compound, symmetry, case, functional, remark, result, measured
MnTiBaP₂O, Pmmm, -, PBEsol, -, bulk modulus B 80 GPa, -
lanthanum silver silicide La₂AgSi, Fm-3m, -, WC, -, mean atomic volume 25.7 A^3/atom, -
ordered In₀.₈Ga₀.₂P₀.₂As₀.₈, Imm2, [010] axis strained uniaxially by -0.8%, r2SCAN+SOC, -, "strain energy Es 0.476 meV atom⁻¹; uniaxial stress (+ tensile, − compressive) -0.713 GPa", -
lead titanium niobium oxide Pb₂TiNbO₆, P4/mmm, -, r2SCAN, -, electronic density of states near the Fermi level (within about 0.2 eV) 0.240 states/eV per atom, -
Ta3Ti2CN4, P-6m2, on the lattice of Ta3V2CN4, PBEsol+DMFT, -, largest long-lived d-shell local moment in the paramagnetic state 0.176 μB; largest instantaneous d-electron local moment 1.472 μB; m*/m_band 1.172, -
palladium platinum silver sulfide Pd₃PtAg₂S₆, P-3m1, at p = 8 GPa, HSE06, -, calculated direct band gap 1.170 eV, -
Pd₉AgAu₂ intermetallic, P-3m1, -, HSE06, -, calculated band gap Eg 0.00 eV, -
NbSbO5, P4/n, -, r2SCAN, -, enthalpy of formation -2.03 eV per atom, -
YZrNi₄Al₂ intermetallic, P-6m2, -, PBEsol, -, electronic density of states near the Fermi level (within about 0.2 eV) 0.718 states/eV per atom; Hill-averaged shear modulus GH 53.42 GPa; E_Hill 140.7 GPa; stiffness matrix element C11 219.6 GPa; stiffness matrix element C12 105.3 GPa; stiffness matrix element C13 84.78 GPa, -
InB₃Sb₂As₂, Amm2, -, r2SCAN, -, mean atomic volume 19.5 A^3/atom, -
Mn3Ge4S3Se4, R3m, -, r2SCAN, not the ground state, enthalpy of formation -0.47 eV per atom, -
Ba₂OPo, P4/nmm, -, PBEsol, -, hole effective mass (harmonic mean over directions) 0.545 mₑ; Hill-averaged shear modulus GH 16.61 GPa; E_Hill 43.32 GPa; stiffness matrix element C11 62.27 GPa; stiffness matrix element C12 43.94 GPa, -
CdZn3SSe3, P3m1, on the lattice of MgZn3SSe3, r2SCAN, -, nearest-neighbor distance averaged over all atoms 2.415 Å; average of the 4 shortest interatomic distances from the Cd site 2.580 Å, -
thallium arsenic selenide, R3m, at p = 1.5 GPa, r2SCAN, -, mean atomic volume 28.3 A^3/atom, Tl3AsSe3 (R3m) at ambient pressure: volume = 28.50 Å³/atom (diffraction)
cadmium monoxide, R3m, -, LDA, without LO-TO splitting, highest-frequency Γ mode without LO–TO splitting 475 1/cm, "CdO (rocksalt, Fm-3m): highest zone-centre phonon = 262 cm⁻¹ (infrared measurements)"
strontium indium aluminum telluride SrInAlTe₄, P4/nbm, -, r2SCANh+SOC, "doubtful: the step to a band edge, which was taken from another method's bands, may not hold here", calculated band gap Eg 1.38 eV, -